Simulation summary

compound  space group  system  expt.  method  remark  result
Au4ZnSc  No. 65  -  -  PBEsol  -  computed E_g 0.00 eV
ordered GaP0.25As0.5Sb0.25  No. 160  -  -  r²SCAN  -  D_calc 5.122 g/cm³; ⟨d_NN⟩ 2.445 Å; unit-cell edge length a 4.052 Å; lattice parameter c 39.77 Å; ⟨d⟩ from the Ga site to its 4 NNs 2.485 Å
NiMgO2  No. 123  -  -  rigid-ion Morse (force field)  -  lowest optical-branch frequency at the BZ center (negative for an imaginary mode) 211.8 cm^-1
NbKO3  No. 38  (001) in-plane biaxial strain of +2.4%  -  LDA  -  computed E_g 2.01 eV
ramsdellite TiO2  No. 62  (100) in-plane biaxial strain of -1.2%  unstrained TiO2 (rutile, P42/mnm): highest zone-centre phonon 826 cm⁻¹ (single crystal, B2g mode)  r²SCAN  without LO-TO splitting  highest phonon wavenumber at q = 0 (without LO–TO splitting) 874 cm^-1
ordered Cd0.75Hg0.25Te  No. 215  -  -  r²SCAN  -  lowest optical-branch frequency at the BZ center (negative for an imaginary mode) 24.13 cm^-1; orientation-averaged phonon thermal conductivity at 300 K 1.900 W m-1 K-1; Tr(κ_L)/3 at 300 K with zero isotopic mass variance 1.911 W m-1 K-1
zinc blende CdSe  -  (110) in-plane biaxial strain of -1%  unstrained CdSe (zincblende, F-43m): zone-centre TO phonon 169 cm⁻¹ (300 K)  PBEsol  without LO-TO splitting  highest phonon wavenumber at q = 0 (without LO–TO splitting) 170 cm^-1
ThSrBr6  No. 148  -  -  SG4  -  E_form -1.89 eV atom⁻¹
ordered ZnGe0.5Si0.5Sb1.5P0.5  No. 1  -  -  r²SCAN  -  conduction-band effective mass 0.16 m_e
HgPtTi  No. 129  strained +2.4% in shear between [100] and [001]  -  PBEsol  without LO-TO splitting  highest phonon wavenumber at q = 0 (without LO–TO splitting) 264 cm^-1
ordered Mg0.25Zn0.75S0.5Te0.5  No. 38  -  -  r²SCAN  -  conduction-band effective mass 0.18 m_e
SnCu2Ba  No. 166  -  -  SevenNet-0 (machine-learned potential)  without LO-TO splitting  highest phonon wavenumber at q = 0 (without LO–TO splitting) 164 cm^-1
RuGa2  P4/mmm  -  RuGa2 (Fddd): formation enthalpy -123 kJ/mol, or -0.425 eV per atom (give or take 0.017, by direct synthesis calorimetry)  r²SCAN  -  E_form -0.35 eV atom⁻¹
WNb5C6  P-6m2  -  -  PBEsol  -  lowest optical-branch frequency at the BZ center (negative for an imaginary mode) 48.02 cm^-1; phonon contribution to the basal-plane electrical resistivity at 300 K 44.67 μΩ·cm; phonon-induced electrical resistivity in the c direction at 300 K 161.2 μΩ·cm; electron-phonon coupling parameter 1.169; electronic mean free path ℓ at 300 K 1.727 nm
SrCaSn2O6  Imm2  -  -  MACE-MPA-0 (machine-learned potential)  -  cell volume per atom 13.4 A^3/atom
AlNaS2  No. 5  fixed NaAlSe2 cell  -  HSE06  -  computed smallest direct gap 4.166 eV
Co3Ti2Sc  No. 123  -  -  PBEsol  -  density of states within about 0.4 eV of the Fermi energy 1.011 states/eV per atom
BiY2Te  No. 166  -  -  PBEsol  without LO-TO splitting  highest phonon wavenumber at q = 0 (without LO–TO splitting) 167 cm^-1
Ce2O2Se  No. 164  -  -  SOGGA  -  E_form -2.93 eV atom⁻¹
W3Ta2Hf  No. 164  -  -  PBEsol  -  cell volume per atom 16.9 A^3/atom
VCuAuAgTe4  No. 16  -  -  PET-MAD-S 1.6 (machine-learned potential)  -  cell volume per atom 29.6 A^3/atom
AlCuCoHf  No. 25  -  -  HSE06  -  density of states within about 0.2 eV of the Fermi energy 0.487 states/eV per atom; average Fermi velocity 4.808 10⁵ m/s
ScBr2Cl  No. 1  -  -  r²SCAN+D3(BJ)  -  lowest optical-branch frequency at the BZ center (negative for an imaginary mode) 57.55 cm^-1
Al5InN6  No. 146  -  -  PBEsol  -  Voigt–Reuss–Hill shear modulus 104.8 GPa; isotropic Young's modulus in the Voigt–Reuss–Hill (VRH) scheme 265.2 GPa; C11 344.4 GPa; C12 129.8 GPa; C13 103.9 GPa